Calculations on Au2ZnSnSTe3 in Cm with GGA-PBEsol yield a density of states within about 0.2 eV of the Fermi energy of 0.216 states/eV per atom.
With HISS, we obtain for BaNbO3 in Cmmm, #65 (constrained to the SrNbO3 lattice) a calculated energy band gap of 0.0 eV.
Calculations on β-WO3 in Pbcn, #60 (pressure: 9 GPa) with M08-SO yield a calculated smallest valence-to-conduction band gap at the same k-point of 6.033 eV. Experimentally, WO3 (P21/c) at ambient pressure has a smallest direct gap of 3.5 eV (direct optical gap, photoelectrochemical).
Calculations on RbCaH3 in Pm-3m with DFT-LDA yield an atomic volume of 17 Å³ per atom. In experiments on RbCaH3 (Pm-3m), the volume is 18.80 Å³/atom (diffraction).